First-principles data

When In5GaP5As (space group P3m1) is calculated with r²SCAN, the a is 4.147 Å, the cell parameter along the c axis is 20.36 Å, the density is 4.783 g cm⁻³, the mean nearest-neighbour distance is 2.515 Å, the shortest As nearest-neighbour distance is 2.589 Å and the longest As–X distance (X = first-shell neighbor) is 2.629 Å.
When BGaIn₂P₂Sb₂ (space group Pmm2) is calculated with GGA-PBEsol, the enthalpy of formation is 0.1 eV per atom.
We ran N12 on In2Al5As4Sb3 (space group R3m) and found that its V/N is 26 Å³ per atom.
When MgZn2Se3 (space group P-3m1) is calculated with GGA-PBEsol (remark: without LO-TO splitting), the highest phonon wavenumber at q = 0 (without LO–TO splitting) is 278 cm^-1.
We ran GGA-PBEsol on ordered PbSe₀.₂Te₀.₈ (space group C2/m) (remark: doubtful) and found that its average electron effective mass is 0.12 m_e.
When CoW (space group Pmma) is calculated with vdW-DF2, the DOS near EF (about ±0.2 eV) is 0.993 states/eV per atom and the average electron speed at the Fermi level is 3.435 10⁵ m/s.
We ran r2SCAN+D3(BJ) on La₂MgO₆Ti (space group C2/m) (+2.4% uniaxial strain along [001]) and found that its wavenumber of the lowest-lying optical phonon at the Brillouin zone centre (negative if imaginary) is 77.26 cm^-1, its average ε∞ is 4.870 and its long-wavelength index of refraction (isotropic average) is 2.207.
We ran SevenNet-l3i5+D3(BJ) (machine-learned potential) on Ba₂C₄CaO₁₂Zn (space group Pm) and found that its enthalpy of formation is -2.1 eV per atom.
When Li2O (space group P42/mnm) (-1.2% biaxial strain in the (110) plane) is calculated with r2SCAN+D3(BJ)-ATM, the wavenumber of the lowest-lying optical phonon at the Brillouin zone centre (negative if imaginary) is 131.8 cm^-1, the average ε∞ is 2.811 and the long-wavelength index of refraction (isotropic average) is 1.677. When unstrained Li2O (Fm-3m) is measured, the electronic permittivity is 2.68 (infrared reflectivity) and the refractive index is 1.644 (at 589 nm, handbook value).
We ran HSE on As₂MgSn (space group Pna2₁) (on the lattice of MgGeAs2) and found that its computed minimum direct band gap is 1.881 eV.
We ran SevenNet-0 (machine-learned potential) on AgCl₄Li₃ (space group I4̄2m) and found that its wavenumber of the lowest-lying optical phonon at the Brillouin zone centre (negative if imaginary) is 53.29 cm^-1.
We ran LDA on gold monocyanide (space group R3m) (remark: doubtful: it relaxed to a cell whose proportions differ from the given one's by over 8%) and found that its V/N is 16 Å³ per atom.
When Ag₃AuInLa (space group R3m) is calculated with GGA-PBEsol (remark: doubtful: the cell and its end members may not have kept one structure), the energy relative to the composition-weighted average of LaAg₄In and LaAu₄In in their F4̄3m forms is -19.91 meV/atom.
When Cu₄InSc (space group F4̄3m) (+2.4% uniaxial strain along [001]) is calculated with WC, the DOS near EF (about ±0.2 eV) is 0.117 states/eV per atom.
When tetragonal rutile tin(IV) oxide (-0.75% biaxial strain in the (100) plane) is calculated with HSE, the cell parameter along the c axis is 3.165 Å, the density is 6.981 g cm⁻³, the mean nearest-neighbour distance is 2.052 Å, the shortest O nearest-neighbour distance is 2.052 Å, the longest O–X distance (X = first-shell neighbor) is 2.059 Å and the out-of-plane strain normal to (100) is 0.954 %. In experiments on unstrained SnO2 (cassiterite, P42/mnm), the density is 7 g/cm³ (synthetic). In experiments on unstrained SnO2 (tetragonal, P42/mnm), a = 4.738, c = 3.187 Å.
We ran PET-MAD-S 1.6 (machine-learned potential) on ordered AlP₀.₅As₀.₅ (space group P3m1) (at 1 GPa) and found that its V/N is 21 Å³ per atom.
We ran r²SCAN on Co₄Ga₆NiPt (space group I4/mmm) (at 10 GPa) and found that its a is 3.831 Å, its cell parameter along the c axis is 19.01 Å, its density is 10.80 g cm⁻³, its mean nearest-neighbour distance is 2.455 Å, its shortest Ga nearest-neighbour distance is 2.426 Å and its longest Ga–X distance (X = first-shell neighbor) is 2.999 Å.
We ran r2SCAN+rVV10 on Br₂F₄GeRb₂ (space group I4/mmm) and found that its enthalpy of formation is -2.5 eV per atom.
We ran r²SCAN on Ru2Al2Ge (space group P-3m1) and found that its computed Eg is 0.0 eV.
We ran r²SCAN on F₆InSb (space group C2/m) (+0.75% shear strain between [100] and [010]) and found that its average ε∞ is 2.594 and its long-wavelength index of refraction (isotropic average) is 1.611.
When ZrAlZn (space group I4mm) is calculated with HSE, the wavenumber of the lowest-lying optical phonon at the Brillouin zone centre (negative if imaginary) is 146.3 cm^-1.
We ran HSE on Pb2GeSi2 (space group R-3m) (on the lattice of Sn2GeSi2) and found that its computed Eg is 0.0 eV.
We ran r²SCAN on CaMgO₂ (space group R3m) (at 4 GPa) and found that its V/N is 14 Å³ per atom.
When At₃BrN₄Ti₄ (space group Fmm2) is calculated with r2SCAN+D3(BJ), the wavenumber of the lowest-lying optical phonon at the Brillouin zone centre (negative if imaginary) is 42.39 cm^-1.
When Mg2HfIn (space group P4/mmm) is calculated with HSE, the computed Eg is 0.0 eV.
We ran WC on MgYPdAg (space group F-43m) (remark: doubtful: it includes the strain energy of another functional's geometry) and found that its enthalpy of formation is -0.6 eV per atom.
When S₂Se₄Sn₂Zr (space group P3m1) (-2.4% uniaxial strain along [0001]) is calculated with MACE-MPA-0+D3(BJ) (machine-learned potential) (remark: without LO-TO splitting), the highest phonon wavenumber at q = 0 (without LO–TO splitting) is 308 cm^-1.
We ran GGA-PBEsol on Pt₅Zn₃ (space group R3̄m) and found that its DOS near EF (about ±0.2 eV) is 0.421 states/eV per atom, its GH is 85.96 GPa, its Young's modulus (Voigt–Reuss–Hill average) is 228.8 GPa, its elastic stiffness c11 is 360.6 GPa, its elastic stiffness c12 is 160.4 GPa and its elastic stiffness c13 is 154.4 GPa.
When manganese diantimonide (space group I4/mcm) is calculated with r²SCAN, the DOS near EF (about ±0.4 eV) is 0.490 states/eV per atom, the spin polarization around the Fermi energy is -14.61 %, the maximum phonon frequency at Γ (simulation cell) is 188.3 cm^-1 and the maximum local spin moment is 3.876 Bohr magnetons. In the lab, MnSb2 (Pnnm) shows an ordered moment of 2.7 μB (for Mn, 4 K, powder neutron diffraction).
We ran r2SCAN+D3(BJ)-ATM on Mg₂OS (space group Cmmm) (+1.8% shear strain between [010] and [100]) and found that its E_strained − E_unstrained is 0.245 meV/atom and its σ_shear is 0.257 GPa.
When Hf₂NSc (space group Cmmm) is calculated with PET-MAD-S 1.6 (machine-learned potential), the GH is 43.27 GPa, the Young's modulus (Voigt–Reuss–Hill average) is 115.2 GPa, the VRH Poisson's ratio is 0.331, the longitudinal wave velocity of the polycrystalline aggregate is 4.198 km s⁻¹, the vt (polycrystal) is 2.108 km s⁻¹ and the Debye temperature (elastic) is 269.9 K.
When AsPS₄Sc₆ (space group C2/m) is calculated with r2SCAN+SOC, the V/N is 18 Å³ per atom.